{"compound": "hexagonal N3TaV2", "space_group": "P63mc, no. 186", "method": "MACE-MPA-0 (machine-learned potential)", "remark": "doubtful: it relaxed to a cell whose proportions differ from the given one's by over 8%", "C44 [GPa]": 16.58, "polycrystalline Poisson's ratio ν (Hill average)": 0.470, "aggregate compressional wave velocity VP [km/s]": 5.209, "vt (polycrystal) [km/s]": 1.237, "Debye temperature (elastic) [K]": 188.3}
{"compound": "AgZnAlS3", "space_group": "Cm", "method": "vdW-DF3-opt1", "volume per atom [Å³/atom]": 20.4}
{"compound": "orthorhombic BaIBr (barium bromide iodide)", "space_group": "Pnma, no. 62", "measured": "BaIBr (Pnma): density 5.2 g/cm³ (single crystal, Eu-doped)", "method": "DFT (r2SCAN)", "mass density [g/cc]": 5.020, "mean NN distance [Å]": 3.416, "lattice parameter along the a axis [Å]": 8.784, "unit cell dimension b [Å]": 5.109, "length of lattice vector c [Å]": 10.15, "mean bond length between the I site and its 3 nearest neighbours [Å]": 3.684}
{"compound": "tetragonal As2AuIn3Te2", "space_group": "P-4m2, no. 115", "system": "P = 2 GPa", "method": "OFR2", "volume per atom [Å³/atom]": 29.3}
{"compound": "Ag2CaSnS4", "space_group": "I-42m", "method": "DFT (r2SCAN)", "conduction-band effective mass [m_e]": 0.26}
{"compound": "tetragonal Pt2ScSi2", "space_group": "I4/mmm, no. 139", "system": "cell parameters taken from ScNi2Si2", "method": "DFT (r2SCAN)", "mean NN distance [Å]": 2.334, "mean bond length between the Pt site and its 4 nearest neighbours [Å]": 2.325}
{"compound": "YOs2Si2", "space_group": "I4/mmm", "method": "DFT-PBEsol", "volume per atom [Å³/atom]": 16.4}
{"compound": "trigonal C3HfZr2", "space_group": "P3m1, no. 156", "method": "hybrid DFT (HSE06)", "E_form [eV/atom]": -0.37}
{"compound": "rhombohedral GeLu2Rh3", "space_group": "R-3m, no. 166", "method": "DFT (r2SCAN)", "volume per atom [Å³/atom]": 17.0}
{"compound": "CsRbOsO4", "space_group": "I-4", "method": "r²SCAN+D3(BJ)-ATM", "conduction-band effective mass [m_e]": 3.29}
{"compound": "cubic Lu2Se4Sr", "space_group": "Fd-3m, no. 227", "method": "B1WC", "calculated Eg^dir [eV]": 3.313}
{"compound": "tetragonal Al2BaGe2", "space_group": "I4/mmm, no. 139", "method": "hybrid DFT (HSE06)", "calculated band gap [eV]": 0.00}
{"compound": "TaNbWMo", "space_group": "I4/mmm", "system": "-1% biaxial strain in the (001) plane", "method": "hybrid DFT (HSE06)", "volume per atom [Å³/atom]": 16.4}
{"compound": "YAu2Si2", "space_group": "I4/mmm", "system": "+4.5% shear strain between [110] and [001]", "method": "PET-MAD-S 1.6 (machine-learned potential)", "E(ε) − E(0) [meV/atom]": 4.282, "shear stress [GPa]": 1.737}
{"compound": "monoclinic Cd3PbSSe2Te", "space_group": "Cm, no. 8", "system": "cell parameters taken from PbZn3TeSSe2", "method": "DFT-PBEsol", "lowest zone-centre optic mode frequency (negative when imaginary) [cm-1]": 10.63, "orientationally averaged refractive index in the long-wavelength limit": 3.257}
{"compound": "monoclinic K3Lu3S4Se2", "space_group": "C2/m, no. 12", "method": "optB88-vdW", "remark": "doubtful", "conduction-band effective mass [m_e]": 0.57}
{"compound": "HfZrSnSe6", "space_group": "P312", "method": "r²SCAN+D3(BJ)", "remark": "without LO-TO splitting", "highest phonon wavenumber at q = 0 (without LO–TO splitting) [cm-1]": 241}
{"compound": "orthorhombic SSb3Sc4", "space_group": "Cmmm, no. 65", "method": "DFT-PBEsol", "remark": "without LO-TO splitting", "highest phonon wavenumber at q = 0 (without LO–TO splitting) [cm-1]": 263}
{"compound": "tetragonal FrK2O4Ta", "space_group": "I-42m, no. 121", "method": "MS1", "conduction-band effective mass [m_e]": 0.48}
{"compound": "Al3ZnP2", "space_group": "C2/m", "method": "PET-MAD-S 1.6 (machine-learned potential)", "arithmetic mean of the Voigt and Reuss shear moduli [GPa]": 16.30, "Young's modulus E in the Hill approximation [GPa]": 45.76, "highest zone-center phonon frequency of the computed cell [cm-1]": 404.6, "Al2P–Zn2P mixing energy (P-3m1 endmembers as reference) [meV/atom]": 1.280, "polycrystalline Poisson's ratio ν (Hill average)": 0.404, "aggregate compressional wave velocity VP [km/s]": 5.391}
{"compound": "MgLaPt2Al2", "space_group": "P-3m1", "method": "DFT (LDA)", "volume per atom [Å³/atom]": 18.9}
{"compound": "orthorhombic AgNa2RbSSe", "space_group": "Imm2, no. 44", "method": "r²SCAN+SOC", "directional harmonic mean hole mass ⟨1/mh*⟩⁻¹ [m_e]": 0.611}
{"compound": "tetragonal Cu4Ti3", "space_group": "I4/mmm, no. 139", "system": "+2% (001) biaxial strain, out-of-plane dimension fixed", "method": "DFT-PBEsol", "lowest zone-centre optic mode frequency (negative when imaginary) [cm-1]": 110.2}
{"compound": "trigonal Be6O5Te", "space_group": "P31m, no. 157", "method": "DFT-PBEsol", "highest zone-center phonon frequency of the computed cell [cm-1]": 807.0}
{"compound": "rock-salt TlBr", "space_group": "Fm-3m", "measured": "TlBr (Pm-3m): volume 31.52 Å³/atom (diffraction)", "method": "PET-OMAD-S (machine-learned potential)", "volume per atom [Å³/atom]": 35.2}
{"compound": "CaMgAsCl", "space_group": "R-3m", "system": "at 1.5 GPa", "method": "HSE06+D3", "volumetric strain [%]": -5.200}
{"compound": "2H-CuO2Y", "space_group": "P63/mmc, no. 194", "system": "+1.6% (10-10) biaxial strain, out-of-plane dimension fixed", "measured": "unstrained CuO2Y (phase not stated): optical gap 3.5 eV", "method": "PBE0", "calculated band gap [eV]": 4.73}
{"compound": "monoclinic IrNa4O4", "space_group": "C2/m, no. 12", "method": "DFT-PBEsol", "volume per atom [Å³/atom]": 14.2}
{"compound": "cubic Mg2GeO4 (magnesium orthogermanate)", "space_group": "Fd-3m, no. 227", "system": "-1.5% [001] uniaxial strain", "measured": "Mg2GeO4 (spinel, Fd-3m): optical gap 5.1 eV (film, spectroscopic ellipsometry)", "method": "QSGW", "calculated band gap [eV]": 7.50}
{"compound": "monoclinic C4Mo3W", "space_group": "Cm, no. 8", "method": "RPA@r²SCAN", "remark": "doubtful: it includes the strain energy of another functional's geometry", "E_form [eV/atom]": 0.29}
{"compound": "rhombohedral Ga3InN4", "space_group": "R3m, no. 160", "measured": "Ga3InN4 (alloy, P63mc): band gap 2.55 eV (film, 105 nm, 295 K, optical transmission)", "method": "r²SCAN+D3(BJ)-ATM", "calculated Eg^dir [eV]": 0.962}
{"compound": "rhombohedral NbTa2W4", "space_group": "R-3m, no. 166", "method": "DFT (r2SCAN)", "phonon-induced electrical resistivity parallel to the basal plane at room temperature [μΩ-cm]": 6.964, "phonon resistivity ρph parallel to c at room temperature [μΩ-cm]": 7.491, "e-ph coupling constant": 0.269, "electron mean free path λ (300 K) [nm]": 13.82}